With HSE06+D3, we obtain for HfSnO3 (space group R-3) a volume of 17 Å^3/atom.

With r2SCAN+U, we obtain for Ni4TiGeO8 (space group R3m) a volume of 10 Å^3/atom.

With r2SCAN+U, we obtain for NaTlO2 (space group R-3m) (spin-unpolarized) a volume of 13 Å^3/atom.

Calculations on Cs2Li3GaO4 (space group Ibam) with DFT-HSE06 yield a volume of 15 Å^3/atom.

With DFT-r2SCAN, we obtain for La5As4S (space group Immm) a volume of 29 Å^3/atom.

With DFT-r2SCAN, we obtain for Sc5HfN6 (space group C2/m) a volume of 11 Å^3/atom.

Calculations on monoclinic yttrium niobate with rev-vdW-DF2 yield a volume of 12 Å^3/atom. Experiment gives it a volume of 12.36 Å³/atom (diffraction).

With DFT-r2SCAN, we obtain for HfTaAlC (space group P-6m2) a volume of 15 Å^3/atom.

Calculations on Mn3FeAl4 (space group P4/mmm) with DFT-r2SCAN yield a volume of 14 Å^3/atom.

Calculations on CsHoTe2 (space group P63/mmc) with r2SCAN+rVV10 yield a volume of 38 Å^3/atom.

Calculations on TeSe5 (space group C2) with r2SCAN+rVV10 yield a volume of 28 Å^3/atom.

Calculations on MgCdSe2 (space group I-42d) with r2SCAN+rVV10 yield a volume of 27 Å^3/atom.

With DFT-r2SCAN, we obtain for Ce5Hf2O12 (space group C2/m) a volume of 15 Å^3/atom.

With DFT-r2SCAN, we obtain for potassium dimolybdate (space group P-1) a volume of 16 Å^3/atom. Measurements on it find a volume of 15.79 Å³/atom (diffraction).

With DFT-r2SCAN, we obtain for SrCu2SiSe4 (space group I222) a volume of 24 Å^3/atom.

With r2SCAN+rVV10, we obtain for Bi3InS6 (space group R3m) a volume of 25 Å^3/atom.

With DFT-HSE06, we obtain for Ca6TiO8 (space group Fm-3m) a volume of 14 Å^3/atom.

With PBE0, we obtain for CaHf4N6 (space group Cmcm) a volume of 13 Å^3/atom.

With DFT-r2SCAN, we obtain for CaRhSi2 (space group Cmcm) a volume of 18 Å^3/atom.

With r2SCAN+U, we obtain for Fe9Al7O24 (space group P1) a volume of 10 Å^3/atom.

Calculations on inverse perovskite Tm3InN with DFT-r2SCAN yield a volume of 21 Å^3/atom. When it is measured, the volume is 20.87 Å³/atom (diffraction).

With DFT-r2SCAN, we obtain for YAlN2 (space group Pmc21) a volume of 14 Å^3/atom.

With DFT-PBEsol, we obtain for Zr2CuSb3 (space group P-4m2) a volume of 21 Å^3/atom. Measurements on it find a volume of 22.51 Å³/atom (diffraction).

With DFT-HSE06, we obtain for RaZn2O3 (space group Immm) a volume of 14 Å^3/atom.

With r2SCAN+rVV10, we obtain for CsBeBr3 (space group R3m) a volume of 33 Å^3/atom.

With DFT-r2SCAN, we obtain for GdZn3N3 (space group P63/mmc) a volume of 13 Å^3/atom.

Calculations on K2MnCr2S6 (space group C2/m) with DFT-r2SCAN yield a volume of 22 Å^3/atom.

With DFT-r2SCAN, we obtain for rhombohedral YOF (space group R-3m) a volume of 13 Å^3/atom. When it is measured, the volume is 13.10 Å³/atom (diffraction).

With DFT-r2SCAN, we obtain for Ba3Ga3Si (space group Imm2) a volume of 32 Å^3/atom.

With r2SCAN+rVV10, we obtain for KPtAg (space group Imma) a volume of 21 Å^3/atom.

With DFT (LDA), we obtain for Mo5Cr11 (space group Pm) a volume of 12 Å^3/atom.

Calculations on LuZn3N3 (space group P63/mmc) with DFT-HSE06 yield a volume of 12 Å^3/atom.